Calculated properties

With TM, we obtain for potassium niobate in P4mm, #99 an average volume per atom of 13 A^3/atom. In experiments on it, the volume is 12.98 Å³/atom (diffraction).
Calculations on InPt2Zn in Pmm2, #25 with HSE06 hybrid DFT yield a mean density of states in a window of roughly ±0.2 eV centred on E_F of 0.237 states/eV per atom and an average Fermi velocity of 12.30 10⁵ m/s.